DFT results

Compound & Symmetry & System & Functional & Calculated band gap [eV] & observed \\
\hline
monoclinic Hf4ZrSTe9 & #8 & - & HSE06 & 0.00 & - \\
orthorhombic Nb5Pb & #65 & +1% (010) biaxial strain, out-of-plane dimension fixed & HSE06 & 0.00 & - \\
MnFe2Co4Pt2 & P3m1 & +2% biaxial strain in the (0001) plane & HISS & 0.00 & - \\
ZnCN2 & P63/mmc & - & GW (G0W0@HSE06) & 4.11 & ZnCN2 (I-42d): band gap 4.32 eV (indirect gap) \\